MoGeSi (Fdd2), (010) surface, 4.4 Å film by DFT (LDA) → vacuum work function 4.59 eV
gold sesquioxide (Au2O3) (Fdd2) by HSE06@PBE → calculated minimum direct band gap 2.637 eV
MnPd2 (Pnma), neutral manganese-on-palladium antisite defect (site 1 of 2), 24 atoms per supercell by DFT-r2SCAN → density of states within about 0.4 eV of the Fermi energy 0.374 states/eV per atom, spin polarisation of the electronic states near the Fermi level -4.68 %, cell spin magnetic moment 4.519 μB, maximum local spin moment 4.174 μB
(110)-oriented zinc-blende SiGe surface, H-capped slab of thickness 9.9 Å by HSE06@PBE → E_vac − E_CBM 3.14 eV
(010)-oriented Zr4CN surface (Cmmm), film 15.3 angstroms in thickness by DFT-PBE → density of states within about 0.2 eV of the Fermi energy 0.682 states/eV per atom
MgLaTl (P-62m) by DFT-PBE → atomic volume 29.0 A^3/atom; vs lab value: volume 28.07 Å³/atom (diffraction)
dicalcium nitride hydride (Ca2NH) (P-3m1), (10-10) facet, film 15.0 angstroms in thickness by HSE06@PBE → calculated minimum direct band gap 1.492 eV
SnHf2GeO8 (P2) by r2SCAN+rVV10 (remark: doubtful: it includes the strain energy of another functional's geometry) → E_f -2.93 eV/atom